revPBE+D3 run on MnNb2O6 in Pbcn (remark: D3 may have made this false) finished: cell parameter a = 14.372 Å, b = 5.780 Å, cell parameter along the c axis = 5.073 Å [experimental value: a = 14.424, b = 5.761, c = 5.084 Å (diffraction, on the paper's own axes)]
vdW-DF-cx run on Th3P4-type Hf3N4 finished: polycrystalline shear modulus G = 152 GPa, polycrystalline elastic modulus E = 382 GPa, isotropic Poisson's ratio = 0.255, second-order elastic constant C11 = 475 GPa, second-order elastic constant C12 = 153 GPa, second-order elastic constant C13 = 153 GPa
DFT (PBEsol) run on Pb3Sc5 in P63/mcm finished: cell parameter a = 8.447 Å, cell parameter along the c axis = 6.102 Å [experimental value: a = 8.467, c = 6.158 Å (diffraction)]
rVV10 run on buetschliite (K2CaC2O6) finished: volume = 14 Å³ per atom [experimental value: volume 13.83 Å³/atom (diffraction)]